Computed values

formula; symmetry; case; method; computed minimum direct band gap [eV]; experiment
InGa6P5As2; R3m, no. 160; uniaxial strain ∥ [11-20]: -2.25%; DFT (PBEsol); 0.258; -
In3AlP4; P-4m2; -; WC; 0.965; In3AlP4 (alloy, P63mc): band gap = 2.05 eV (nanostructure, 300 K, cathodoluminescence)
Ca3Zn2P4; C2/m, no. 12; -; B3LYP; 0.271; -
ordered Sn0.75Ge0.25S; Pm, no. 6; constrained to the Sn3GeSe4 lattice; SOGGA; 1.342; Sn0.75Ge0.25S (Pnma): smallest direct gap = 1.31 eV (nanostructure, diffuse reflectance)